r2SCAN+rVV10 predicts that LiFeI4 (P2/m) (spins ferromagnetic) has a net magnetic moment μ of 0.83 μ_B/atom.

When unstrained FePt3 (disordered fcc, Fm-3m) is measured, the saturation moment per atom is 1 μB (disordered by cold working, low temperature). DFT-PBEsol predicts that isoferroplatinum (FePt3) (+1.6% uniaxial strain along [111]) (remark: not the ground state) has a net magnetic moment μ of 1.07 μ_B/atom.

vdW-DF-cx predicts that VSnS2Se2 (#164) (on the lattice of NbSnS2Se2) has a net magnetic moment μ of 0.17 μ_B/atom.

DFT-PBEsol gives WCo4Rh4 (#8) (+2% biaxial strain in the (100) plane) a net magnetic moment μ of 0.67 μ_B/atom.

DFT-PBEsol gives CaEu2Al6Ge6 (#162) (-1.5% biaxial strain in the (0001) plane) a net magnetic moment μ of 0.92 μ_B/atom.

PBEsol+SOC predicts that CuFeBi (#129) (-0.8% uniaxial strain along [001]) has a net magnetic moment μ of 0.80 μ_B/atom.

DFT-PBEsol gives NbCu7 (Fm-3m) (+1.6% biaxial strain in the (001) plane) (remark: doubtful) a net magnetic moment μ of 0.20 μ_B/atom.

DFT (LDA) predicts that CoNi2Sn (#123) has a net magnetic moment μ of 0.25 μ_B/atom.

In the lab, unstrained CrFeCoGe (F-43m) shows a saturation moment per atom of 0.75 μB (polycrystal, 5 K, M(H) in a PPMS). DFT-PBEsol predicts that quaternary Heusler CrFeCoGe (#216) (+0.8% biaxial strain in the (001) plane) has a net magnetic moment μ of 0.75 μ_B/atom.

mBEEF predicts that Rb3MnO4 (#121) (at 2 GPa) has a net magnetic moment μ of 0.25 μ_B/atom.

DFT-PBEsol predicts that MnCrP2 (P63/mmc) has a net magnetic moment μ of 0.29 μ_B/atom.

DFT-r2SCAN predicts that VPd5Te (#123) (+1.5% uniaxial strain along [001]) has a net magnetic moment μ of 0.00 μ_B/atom.

DFT-r2SCAN predicts that MnFe3Co2Ni4 (#25) has a net magnetic moment μ of 1.89 μ_B/atom.

DFT-HSE06 gives Be5Fe (#216) (+1.5% uniaxial strain along [001]) a net magnetic moment μ of 0.39 μ_B/atom.

optPBE-vdW gives MgMnCu4Zn2 (#123) a net magnetic moment μ of 0.00 μ_B/atom.

BLYP gives FePt2Ni (#139) a net magnetic moment μ of 1.13 μ_B/atom.

DFT-PBEsol gives Mg3Mn3Se2Te4 (#156) a net magnetic moment μ of 1.24 μ_B/atom.

TASK gives Ca3NiMnO6 (#167) (-3.6% biaxial strain in the (11-20) plane, other dimensions held) (remark: not the ground state) a net magnetic moment μ of 0.45 μ_B/atom.

BEEF-vdW predicts that La6GdSe8 (#225) (-3.6% biaxial strain in the (001) plane) has a net magnetic moment μ of 0.45 μ_B/atom.

r2SCAN+rVV10 gives Mg3MnO4 (#65) a net magnetic moment μ of 0.00 μ_B/atom.

TASK gives MnFe3Co (I4mm) a net magnetic moment μ of 2.60 μ_B/atom.

DFT-PBEsol predicts that Hf3Co8Cu (#160) has a net magnetic moment μ of 0.42 μ_B/atom.

HISS gives Cr2OSeBr2 (#59) (at 1 GPa) a net magnetic moment μ of 1.00 μ_B/atom.

DFT (LDA) gives CoPd2Zn (P4mm) a net magnetic moment μ of 0.42 μ_B/atom.